Simulation summary

crystal, space group, system, method, remark, result, experiment
CuCo2O3, P3m1, at 16 GPa, PBEsol, -, density of states within about 0.2 eV of the Fermi energy 0.833 states/eV per atom; largest local spin magnetic moment μ_spin 1.952 μ_B, -
tetragonal MoGe2, -, biaxially strained by +0.5% in the (001) plane, PBE, -, density of states within about 0.2 eV of the Fermi energy 0.246 states/eV per atom; ⟨v_F⟩ 3.814 10⁵ m/s; elastic strain energy 0.782 meV atom⁻¹; mean in-plane stress σ_∥ (positive = tensile) 1.805 GPa, -
rock-salt ScN, "Fm-3m, #225", -, PBE, -, density of states within about 0.2 eV of the Fermi energy 0.023 states/eV per atom; polycrystalline shear modulus in the Voigt-Reuss-Hill approximation 152.7 GPa; E_Hill 363.2 GPa; elastic stiffness coefficient c11 373.2 GPa; elastic stiffness coefficient c12 105.8 GPa; elastic stiffness coefficient c44 166.8 GPa, -
Al2B2N3Sb, "Amm2, #38", -, PBEsol, -, density of states within about 0.2 eV of the Fermi energy 0.172 states/eV per atom, -
WP, "P-6m2, #187", -, PW91, -, density of states within about 0.2 eV of the Fermi energy 0.398 states/eV per atom; ⟨v_F⟩ 6.606 10⁵ m/s, -
TaHfN2, "P-6m2, #187", -, LDA, -, density of states within about 0.2 eV of the Fermi energy 0.319 states/eV per atom; ⟨v_F⟩ 4.967 10⁵ m/s, -
rock-salt ZnTe, -, -, PBE, -, density of states within about 0.2 eV of the Fermi energy 0.510 states/eV per atom; ⟨v_F⟩ 6.182 10⁵ m/s, -
PtNbTe4, "P2/m, #10", -, PBE+D3(BJ), -, density of states within about 0.2 eV of the Fermi energy 0.645 states/eV per atom, -
Co2MnGe, "Fm-3m, #225", -, r²SCAN, -, density of states within about 0.2 eV of the Fermi energy 0.315 states/eV per atom; ⟨v_F⟩ 5.490 10⁵ m/s; degree of spin polarisation around E_F 79.68 %; largest local spin magnetic moment μ_spin 3.176 μ_B, "ordered moment 3.25 μB (for Mn, XMCD)"
ordered HfTa0.5Nb0.5C2, "C2/m, #12", -, PBEsol, -, density of states within about 0.2 eV of the Fermi energy 0.293 states/eV per atom, -
HfTiNb2C2N2, P3m1, "+2% uniaxial strain along [11-20], other dimensions held", r²SCAN, -, "density of states within about 0.2 eV of the Fermi energy 0.198 states/eV per atom; elastic strain energy 6.984 meV atom⁻¹; uniaxial stress (+ tensile, − compressive) 10.36 GPa", -
VLiNCl, "P-6m2, #187", same cell size and shape as LiNbNCl, PBEsol, -, density of states within about 0.2 eV of the Fermi energy 0.560 states/eV per atom; degree of spin polarisation around E_F 53.91 %; largest local spin magnetic moment μ_spin 0.794 μ_B, -
beta-Sn, I41/amd, "+2% biaxial strain in the (001) plane, other dimensions held", PBE, -, density of states within about 0.2 eV of the Fermi energy 0.533 states/eV per atom; ⟨v_F⟩ 12.01 10⁵ m/s; mean in-plane stress σ_∥ (positive = tensile) 2.075 GPa, -
ReWTe4, "P-6m2, #187", -, LDA, -, density of states within about 0.2 eV of the Fermi energy 0.632 states/eV per atom; largest local spin magnetic moment μ_spin 0.000 μ_B, -
Ni3ISn2N, "R3m, #160", "under uniaxial strain of -1.5% in the [1-100] direction, other dimensions fixed", vdW-DF-cx, -, density of states within about 0.2 eV of the Fermi energy 0.472 states/eV per atom, -
OsPtLi2O6, "R-3, #148", biaxially strained by -1% in the (0001) plane, PBE, -, density of states within about 0.2 eV of the Fermi energy 0.421 states/eV per atom; elastic strain energy 1.666 meV atom⁻¹; mean in-plane stress σ_∥ (positive = tensile) -2.284 GPa, -
Ni6CoMn, "Pmm2, #25", "under uniaxial strain of +4.5% in the [001] direction, other dimensions fixed", PBE, -, "density of states within about 0.2 eV of the Fermi energy 1.177 states/eV per atom; degree of spin polarisation around E_F -65.78 %; largest local spin magnetic moment μ_spin 3.346 μ_B; elastic strain energy 18.92 meV atom⁻¹; uniaxial stress (+ tensile, − compressive) 11.39 GPa", -
Ni2CoSi6, "Immm, #71", under uniaxial strain of +1.5% in the [100] direction, PBEsol, -, "density of states within about 0.2 eV of the Fermi energy 0.154 states/eV per atom; elastic strain energy 1.852 meV atom⁻¹; uniaxial stress (+ tensile, − compressive) 3.320 GPa", -
face-centered cubic Co, -, biaxially strained by +1.2% in the (001) plane, PW91, -, density of states within about 0.2 eV of the Fermi energy 1.204 states/eV per atom; ⟨v_F⟩ 3.671 10⁵ m/s; degree of spin polarisation around E_F -74.09 %; largest local spin magnetic moment μ_spin 1.737 μ_B, "Co (cubic close-packed (fcc), nanocrystalline, Fm-3m): ordered moment 1.8 μB (film, 21.6 nm, for Co, 300 K, SQUID magnetometry)"
BaWO3, Pm-3m, -, PBEsol, -, density of states within about 0.2 eV of the Fermi energy 0.329 states/eV per atom; polycrystalline shear modulus in the Voigt-Reuss-Hill approximation 99.42 GPa; E_Hill 257.4 GPa; elastic stiffness coefficient c11 400.5 GPa; elastic stiffness coefficient c12 112.6 GPa; elastic stiffness coefficient c44 77.30 GPa, -
YPdAl, P-62m, on the lattice of YCuAl, LAK, -, density of states within about 0.2 eV of the Fermi energy 0.637 states/eV per atom, -
ReSnSe2Te2, "Pm, #6", at 4.5 gigapascals, PBEsol, -, density of states within about 0.2 eV of the Fermi energy 0.430 states/eV per atom, -
ordered Ta0.75Nb0.25Ru, "Pmmm, #47", at 1.5 gigapascals, BLYP, -, density of states within about 0.2 eV of the Fermi energy 0.893 states/eV per atom, -
FeB, "Pnma, #62", spin-unpolarized, PBEsol, -, density of states within about 0.2 eV of the Fermi energy 1.282 states/eV per atom; E − E_FM (reference started ferromagnetic) 92.03 meV per Fe atom, -
GdYTe2, P-6m2, -, PBEsol, doubtful, density of states within about 0.2 eV of the Fermi energy 1.045 states/eV per atom; degree of spin polarisation around E_F -34.51 %, -
ZrW2S6, "P3m1, #156", -, GFN1-xTB (tight binding), -, density of states within about 0.2 eV of the Fermi energy 0.145 states/eV per atom, -
Al2PtRh, "P4/mmm, #123", biaxially strained by -1.5% in the (001) plane, PBE, -, density of states within about 0.2 eV of the Fermi energy 0.493 states/eV per atom; ⟨v_F⟩ 4.914 10⁵ m/s, -
GaCuSi, "P4/nmm, #129", -, r²SCAN, -, density of states within about 0.2 eV of the Fermi energy 0.254 states/eV per atom, -
NbV3C4, "P4/mmm, #123", -, PBEsol, -, density of states within about 0.2 eV of the Fermi energy 0.551 states/eV per atom, -
ZrTiSi4, F222, -, PBEsol, -, density of states within about 0.2 eV of the Fermi energy 0.351 states/eV per atom, -
ZnMn2Te3, "P-3m1, #164", under uniaxial strain of -1% in the [0001] direction, r²SCAN, -, density of states within about 0.2 eV of the Fermi energy 0.442 states/eV per atom; degree of spin polarisation around E_F 10.38 %; largest local spin magnetic moment μ_spin 4.181 μ_B, -
W2CrCN2, "Amm2, #38", -, PBEsol, -, density of states within about 0.2 eV of the Fermi energy 0.468 states/eV per atom, -